Simulation summary

tetragonal Fe$_{2}$Co$_{3}$Ni$_{3}$ in P-4m2, tetragonal, (001) biaxial strain, ε = +0.75%; PBEsol; strain normal to the (001) plane -0.919 %
hcp Re in P6$_{3}$/mmc, hexagonal, (11-20) plane strained biaxially by +3%, remaining dimensions unchanged; PBE; mean distance to the nearest neighbour 2.775 Å; shortest distance from Re to its first shell of neighbours 2.775 Å; longest distance from Re to its first shell of neighbours 2.837 Å
CdNi2Si in P63/mmc; SevenNet-l3i5 (machine-learned potential); bulk modulus 114 GPa
rhombohedral In$_{6}$AlP$_{3}$Sb$_{4}$ in R3m, rhombohedral, P = 1.5 GPa; PET-OMat-S (machine-learned potential) (remark: without LO-TO splitting); highest zone-center phonon frequency 317 cm-1
rhombohedral CoRhAl$_{4}$ in R-3m, rhombohedral; PBE; volume 15.9 Å³/atom
cubic Mo$_{3}$Al in Fm-3m, cubic; PBE; volume 15.5 Å³/atom
orthorhombic P$_{2}$Se$_{5}$ in Fdd2, orthorhombic; PBEsol; mean electron effective mass 0.50 m_e
MoFeGa in I4mm, +2.4% uniaxial strain along [001]; r2SCAN (remark: doubtful); density of states within about 0.2 eV of the Fermi level 0.696 states/eV per atom; mean Fermi velocity 3.128 10⁵ m/s
LuGa3O6 in Cm, +2.4% biaxial strain in the (010) plane, other dimensions held; PBE+D3(BJ); mean electron effective mass 0.25 m_e
zinc blende SiGe in F-43m, cubic; PW91; energy relative to the Cm structure -9.04 meV/atom
Ga$_{2}$SeS, nanosheet, uniaxial strain of +2% parallel to the shortest primitive vector, no Poisson relaxation; PBE (remark: doubtful); ionization energy 5.86 eV
In2NSb in R-3m; PBEsol; density of states within about 0.2 eV of the Fermi level 0.434 states/eV per atom; mean Fermi velocity 6.914 10⁵ m/s
ScTiO3 in Pm-3m, at 4 GPa; SCAN; density of states within about 0.2 eV of the Fermi level 0.522 states/eV per atom
La4N2Se3 in Pnnm, on the lattice of La4N2S3; PBE; hole mass (harmonic mean over directions) 0.996 m_e
CsNa2CuSe2 in P4mm; r2SCAN; volume 31.5 Å³/atom
w-AlN, (0001) biaxial strain, ε = -0.75%; PBEsol; lattice constant a 3.091 Å; lattice constant c 5.011 Å; density 3.282 g/cm³; mean distance to the nearest neighbour 1.884 Å; shortest distance from N to its first shell of neighbours 1.884 Å; longest distance from N to its first shell of neighbours 1.902 Å; vs expt.: unstrained AlN (point group 6mm, P63mc): density = 3.26 g/cm³; unstrained AlN (wurtzite, P63mc): a = 3.11, c = 4.97 Å
Ge2SiN4 in Cc, +1.12% shear strain between [010] and [001]; PBEsol (remark: doubtful); hole mass (harmonic mean over directions) 1.390 m_e
monoclinic CdMnTe$_{2}$ in Cm, monoclinic; PBEsol; volume 31.7 Å³/atom
Ti4MnBi2 in I4/mcm; PBE; lattice constant a 10.54 Å; lattice constant c 5.030 Å; vs expt.: a = 10.495, c = 4.986 Å (tetragonal V4SiSb2-type, 300 K, powder X-ray diffraction)
monoclinic NiPS$_{3}$ in C2/m, monoclinic, (001) plane strained biaxially by +1.5%, remaining dimensions unchanged; r2SCAN+rVV10; net magnetic moment 0.00 μB/atom
AlGaS3 in R32; PBEsol; lowest optical phonon at the zone centre (negative if imaginary) 99.65 cm⁻¹
rhombohedral SrMgSe$_{2}$ in R-3m, rhombohedral, (0001) plane strained biaxially by +1.5%, remaining dimensions unchanged; PBE; energy relative to the unstrained cell 4.018 meV/atom; mean in-plane stress, positive in tension 1.626 GPa
BZrN2Cl in I-4m2; vdW-DF-cx; volume 13.7 Å³/atom
monoclinic PtPd$_{3}$Ge$_{4}$ in Pm, monoclinic, (001) biaxial strain, ε = -3%; PBEsol; volume 15.6 Å³/atom